Computed values

When a 2D form of monoclinic Bi₃SbS₂Te₄ in Pm, no. 6 (1L) is calculated with r2SCAN+D3(BJ), the cleavage energy E_cl is 0.32 J/m².
When tetragonal Mg-Sc-Ag compound MgSc₄Ag₅ in P4/mmm, no. 123 is calculated with HSE06, the calculated bandgap is 0.00 eV.
We ran r2SCAN on a thin film exposing the (100) face of ZrNb₂C₂ (zirconium niobium carbide) (approximately 10 Å thick, indexed in the unit cell of the ordered structure) and found that its calculated bandgap is 0.00 eV.
We ran r2SCAN on a neutral Ga antisite on the Pd site (Ga_{Pd}) (site 5 of 5) in tetragonal V-Pd-Ga compound VPd₁₄Ga in P4/mmm, no. 123 (supercell of 32 atoms) and found that its D(E) averaged from about 0.4 eV below to about 0.4 eV above E_F is 0.885 states/eV per atom.
We ran r2SCAN+rVV10 on a (100)-oriented orthorhombic Lu-Au compound LuAu₃ surface in Pmmn, no. 59 (4.9-Å-thick slab) and found that its workfunction is 4.42 eV.
We ran r2SCAN on neutral interstitial O (Oᵢ) in tetragonal LiPdH (lithium palladium hydride) in P4/mmm, no. 123 (supercell of 48 atoms) and found that its D(E) averaged from about 0.4 eV below to about 0.4 eV above E_F is 0.134 states/eV per atom.
When the (112̄0) face of hexagonal BaAgSi (barium silver silicide) in P6₃/mmc, no. 194 (8.7-Å-thick slab) is calculated with HSE06, the D(E) averaged from about 0.2 eV below to about 0.2 eV above E_F is 0.695 states/eV per atom.
We ran PBEsol on orthorhombic Ba₃Ga₂Ge₂ (barium gallium germanide) in Immm, no. 71 and found that its D(E) averaged from about 0.4 eV below to about 0.4 eV above E_F is 0.480 states/eV per atom.
When a neutral vanadium antisite on the Sn site (10-fold site) in monoclinic Zr-V-Sn compound ZrV₆Sn₄ in C2/m, no. 12 (supercell of 33 atoms) is calculated with r2SCAN, the average outward displacement of the defect's nearest neighbors is -0.077 Å and the maximum atomic displacement in the host lattice is 0.217 Å.
When orthorhombic Cu₃SbTe₄ in Pmn2₁, no. 31 is calculated with PET-MAD-S 1.6 (machine-learned potential), the incompressibility is 50 GPa.
When the (101) surface of MgCoB in P4/nmm (11.9 Å film) is calculated with HSE06, the D(E) averaged from about 0.2 eV below to about 0.2 eV above E_F is 0.232 states/eV per atom.
When the (110) surface of cubic BaF2 in Fm-3m (8.7 Å film) is calculated with LDA (VWN) (remark: doubtful: it includes the strain energy of another functional's geometry), the surface formation energy is 0.52 J/m². Experimentally, BaF2 (Fm-3m) has a surface energy of 0.28 J/m² (experimental).
When a Se dopant on a Li site (SeLi) in ilmenite NbLiO₃ (1 out of 8) is calculated with PBEsol, the total spin moment m_s of the cell is 1 μ_B and the largest local magnetic moment (spin contribution) is 0.250 μ_B.
We ran PBEsol on hexagonal Hf-Al compound Hf₄Al₃ in P6/mmm, no. 191 (+3% biaxial strain in the (0001) plane) and found that its unit-cell parameter a is 5.466 Å and its length of lattice vector c is 5.280 Å. As measured, unstrained Hf4Al3 (P6/mmm) has a = 5.334, c = 5.429 Å (powder).
When a P dopant on an O site (PO) (site 2 of 4) in carlfriesite (CaTe₃O₈) (1 out of 16) is calculated with r2SCAN, the substitution energy is 4.20 eV.
We ran HSE06 on a (100)-oriented orthorhombic ordered HfTa₀.₅Nb₀.₅Ge surface in Immm, no. 71 (3.8-Å-thick slab) and found that its calculated bandgap is 0.00 eV.
We ran r2SCAN on the (100) face of tetragonal CaLa₂ThN₄ (calcium lanthanum thorium nitride) in I4/mmm, no. 139 (7.7-Å-thick slab) and found that its VBM depth below vacuum is 2.88 eV.
When a (101̄0)-oriented trigonal Fe-Co compound Fe₂Co surface in P3̄m1, no. 164 (6.9-Å-thick slab) is calculated with r2SCAN, the magnetic moment per atom is 2.50 Bohr magnetons per atom.
We ran PET-OMat-S (machine-learned potential) on orthorhombic Ta-Nb-Mo compound Ta₅NbMo₆ in Immm, no. 71 and found that its V/N is 16.9 Å³ per atom.
We ran rev-vdW-DF2 on a (110)-oriented orthorhombic ordered Ba₀.₅Sr₀.₅Al surface in Cmcm, no. 63 (8.8-Å-thick slab) and found that its workfunction is 2.93 eV.
We ran HSE06 on Ti substituting for Sb in a sheet of SbBO3 (1 in 6) and found that its unit-cell parameter a is 4.699 Å, its unit-cell edge length b is 4.849 Å, its vertical distance between the top and bottom atoms is 4.039 Å, its mean distance between the dopant and its 3 nearest neighbours is 1.879 Å and its relative change in area per atom is -1.033 %.
When monoclinic Sc-Zn-Ga compound ScZn₄Ga₂ in P2/m, no. 10 is calculated with SOGGA, the D(E) averaged from about 0.4 eV below to about 0.4 eV above E_F is 0.312 states/eV per atom.
We ran PBEsol on a thin film exposing the (101) face of Co-Ni-Al compound Co₃Ni₂Al₅ (roughly 11 Å in thickness, a {510} face of the cubic parent, outermost aluminum substituted with indium) and found that its workfunction is 4.30 eV.
When a Se dopant on a S site (SeS) (6-fold site) in monoclinic ScTl₂BiS₄ (scandium thallium bismuth sulfide) in P2/m, no. 10 (1 out of 16) is calculated with optB88-vdW, the calculated largest E_g near the Fermi energy is 0.646 eV and the calculated E_gap (HOMO-LUMO) is 0.646 eV.
When monoclinic ordered PtSe₁.₅Te₀.₅ in P2₁/m, no. 11 is calculated with HSE06+D3(BJ), the calculated bandgap is 0.00 eV.
When a (100)-oriented tetragonal PbClI surface in P4/nmm, no. 129 (7.1-Å-thick slab) is calculated with mBEEF, the calculated smallest direct gap is 2.932 eV.
We ran HSE06 on hexagonal Nb₅MoC₆ (niobium molybdenum carbide) in P6̄2m, no. 189 and found that its D(E) averaged from about 0.4 eV below to about 0.4 eV above E_F is 0.566 states/eV per atom, its Voigt–Reuss–Hill shear modulus is 130.8 GPa, its E_VRH is 343.7 GPa, its frequency of the highest optical mode at Γ in the computed cell is 708.3 cm-1, its mixing enthalpy with respect to P6̄m2 MoC and P6̄m2 NbC is 14.98 meV per atom and its Poisson's ratio (Voigt–Reuss–Hill average) is 0.314.
We ran rVV10 on a 2D form of monoclinic ordered GaSe₀.₇₅S₀.₂₅ in C2/m, no. 12 (1L) and found that its calculated smallest direct gap is 1.845 eV.
We ran HSE06 on monoclinic Al₂BNAsP in Cm, no. 8 and found that its calculated bandgap is 1.02 eV.
When the (101) surface of Ru2Co3Al5 in P4/mmm (11.3 Å film) is calculated with LDA (remark: doubtful: it includes the strain energy of another functional's geometry), the surface formation energy is 3.08 J/m².
We ran HSE06 on W2Ir3RhAl2 in I4mm and found that its polycrystalline longitudinal sound velocity is 5.778 km s⁻¹, its polycrystalline shear wave velocity is 3.347 km s⁻¹ and its Debye temperature (elastic) is 459.7 K.
We ran HSE06 on the (100) surface of ZrInTe in I4/mmm (6.0 Å film) (remark: doubtful: it includes the strain energy of another functional's geometry) and found that its surface formation energy is 1.04 J/m².